orthorhombic BaCu2Se2(010) surface, t_film = 8.3 Å | DFT-r2SCAN | computed smallest direct gap: 1.199 eV [expt.: bulk BaCu2Se2 (Pnma): band gap 1.63 eV (diffuse reflectance)]
orthorhombic lanthanum tantalate | DFT-r2SCAN | computed smallest direct gap: 3.970 eV
Ga6SbAs5 (space group P31m), (10-10) surface, 18.2 Å film | HSE06@PBE | computed smallest direct gap: 1.316 eV
monoclinic magnesium cadmium zinc telluride (MgCdZnTe3) (space group Cm, #8), (010) slab, t_film = 6.7 Å | DFT-HSE06 | computed smallest direct gap: 2.713 eV
orthorhombic cesium palladium hydride (Cs2PdH2) (space group Pnnm, #58), (001) slab, t_film = 10.8 Å | HISS+SOC | computed smallest direct gap: 2.456 eV
monoclinic ScTaO4 (scandium tantalate) (space group P2/m, #10), 2D slab, 2-layer | HSE06+D3(BJ) | computed smallest direct gap: 5.123 eV
monoclinic ordered Sn0.6Ge0.4SSe (space group Cm, #8), 2D slab, layer number N = 1 | rVV10 | computed smallest direct gap: 0.306 eV
monoclinic ordered Hf0.6Zr0.4S0.8Se1.2 (space group Cm, #8) | EV93 | computed smallest direct gap: 0.852 eV
orthorhombic Ag2TlAsS4(010) surface (space group I222, #23), t_film = 10.2 Å | DFT-r2SCAN | computed smallest direct gap: 1.462 eV
monoclinic MgSbSe2I (space group C2/m, #12) | DFT (LDA) | computed smallest direct gap: 1.184 eV
rhombohedral ordered In0.2Al0.8As0.2Sb0.8(11-20) surface (space group R3m, #160), t_film = 4.3 Å | DFT-r2SCAN | computed smallest direct gap: 1.904 eV
trigonal francium rubidium bromide (FrRb2Br3) (space group P-3m1, #164), (10-10) slab, t_film = 17.1 Å | DFT-HSE06 | computed smallest direct gap: 3.929 eV
rhombohedral ordered In0.2Ga0.8P0.4Sb0.6(11-20) surface (space group R3m, #160), t_film = 8.4 Å | DFT-HSE06 | computed smallest direct gap: 1.658 eV
Ga2PBi (space group I-42d), (110) surface, 4.2 Å film | SCAN | computed smallest direct gap: 1.550 eV
rhombohedral sodium hafnium iodide (Na2HfI6) (space group R-3, #148), 2D slab, 3-layer | HSE06+D3 | computed smallest direct gap: 3.372 eV
alpha-LiAlSi2O6(001) surface, t_film = 7.4 Å | r2SCAN+D3(BJ) | computed smallest direct gap: 3.858 eV